Simulation summary

Cr2SbBr2I (space group Pmm2) was studied in rev-vdW-DF2, where its N(E) within ~0.2 eV of EF equals 0.493 states/eV per atom, its DOS spin polarization near EF equals 82.23 % and its largest local spin magnetic moment μ_spin equals 3.369 Bohr magnetons. ordered NbAs0.25P0.75 (space group C2) (+2% biaxial strain in the (010) plane) was studied in PBE (remark: doubtful), where its N(E) within ~0.2 eV of EF equals 0.123 states/eV per atom. ordered Nb0.5Ta0.5Si (space group Amm2) was studied in PBE, where its formation energy per atom equals -0.32 eV per atom. Within MACE-MPA-0+D3(BJ) (machine-learned potential), BaSrZr2O6 (space group Fm-3m) is found to have a K0 of 159 GPa. Within rVV10, PbSe (space group Pm-3m) (remark: doubtful) is found to have a N(E) within ~0.4 eV of EF of 0.377 states/eV per atom. Within r2SCAN+rVV10, AlB5P6 (space group P-6m2) is found to have a calculated band gap of 0.69 eV. W2MoTaSe8 (space group P3m1) (at 4 GPa) was studied in PBE+D3(BJ), where its lattice parameter along the a axis equals 3.271 Å, its unit-cell edge length c equals 24.51 Å, its ρ equals 9.335 g/cc, its mean nearest-neighbour (NN) spacing equals 2.531 Å and its mean bond length between the Ta site and its 6 nearest neighbours equals 2.557 Å. ScNbH2 (space group Pmmm) (+2.4% uniaxial strain along [100], other dimensions held) was studied in PBEsol, where its N(E) within ~0.2 eV of EF equals 0.482 states/eV per atom, its E(ε) − E(0) equals 4.889 meV atom⁻¹ and its axial stress under uniaxial loading (tensile positive) equals 5.420 GPa. ordered Ga0.5Al0.5N (space group P3m1) (P3m1 order with 38% unlike pairs) was studied in PBE, where its energy measured from that of the P3m1 ordering with an unlike-pair fraction of 25% equals 0.550 meV atom⁻¹. Pb3ZrTi2O9 (space group Pmm2) (+2% biaxial strain in the (010) plane) was studied in r2SCAN, where its atomic volume equals 13.9 Å³/atom. Within PBEsol, Ca2ZrTiO6 (space group P4/mmm) is found to have a formation energy per atom of -3.18 eV per atom. As measured, unstrained Al2S3 (γ, R-3c) has a density of 2.36 g/cm³. Within PBE, aluminum sulfide (space group R-3c) (+1% biaxial strain in the (0001) plane) is found to have a lattice parameter along the a axis of 6.134 Å, a unit-cell edge length c of 16.36 Å, a ρ of 2.806 g/cc, a mean nearest-neighbour (NN) spacing of 2.406 Å, a shortest S–X distance (X in the first shell) of 2.406 Å and a first-shell S bond distance (max.) of 2.475 Å. In3GaP4 (space group Cm) (+0.75% biaxial strain in the (001) plane) was studied in r2SCAN, where its hole effective mass (harmonic mean over directions) equals 0.194 m₀. Experimentally, SiC (P63mc) has a formation enthalpy of -66.6 kJ/mol, or -0.345 eV/atom (4H). Within PBEsol, 4H-silicon carbide (remark: doubtful: it includes the strain energy of another functional's geometry) is found to have a formation energy per atom of -0.28 eV per atom. In experiments on AlAs (F-43m), the volume is 22.67 Å³/atom (diffraction). Within revTPSS, B8 aluminum arsenide is found to have an atomic volume of 18.0 Å³/atom. gallium (space group Cmce) (+1% biaxial strain in the (100) plane) was studied in PBEsol, where its average electron speed at the Fermi level equals 7.974 10⁵ m/s. In experiments on unstrained HfGeTe4 (Cmc21), the volume is 29.03 Å³/atom (290 K, diffraction). Within PBE+D3(BJ), HfGeTe4 (space group Cmc21) (+0.75% biaxial strain in the (010) plane) is found to have an atomic volume of 28.2 Å³/atom. Sc6InN7 (space group C2/m) (+2.25% shear strain between [010] and [100]) was studied in PBE, where its mean nearest-neighbour (NN) spacing equals 2.213 Å, its shortest In–X distance (X in the first shell) equals 2.267 Å and its first-shell In bond distance (max.) equals 2.362 Å. MgScSe2I (space group I-4m2) (at 1.5 GPa) was studied in PET-OMAD-S+D3(BJ) (machine-learned potential) (remark: without LO-TO splitting), where its top zone-centre optical mode equals 331 1/cm. ordered W0.5Mo0.5O3 (space group P21) (-3% biaxial strain in the (001) plane, other dimensions held) was studied in HSE06@PBE, where its calculated band gap equals 3.03 eV. When BaZrO3 (Pm-3m) is measured, the shear modulus is 103 GPa, the Young's modulus is 243 GPa and the Poisson's ratio is 0.31. cubic barium zirconate (space group Pm-3m) was studied in rigid-ion Morse (force field), where its Hill shear modulus equals 104.3 GPa, its VRH Young's modulus equals 262.3 GPa, its second-order elastic constant C11 equals 375.9 GPa, its second-order elastic constant C12 equals 82.81 GPa, its second-order elastic constant C44 equals 82.80 GPa and its ν_VRH equals 0.258. Within PW91, HfPdSi4 (space group Amm2) (at 4 GPa) is found to have an atomic volume of 15.3 Å³/atom. Within HSE06@PBE, AlIn5N6 (space group P31m) is found to have a calculated band gap of 1.05 eV. Within PBE, Ir2PtNiSi4 (space group Pm) is found to have a ρ of 10.89 g/cc, a mean nearest-neighbour (NN) spacing of 2.397 Å, a lattice parameter along the a axis of 5.368 Å, a cell parameter along the b axis of 3.525 Å, a unit-cell edge length c of 6.046 Å and a β (conventional cell) of 90.43 deg.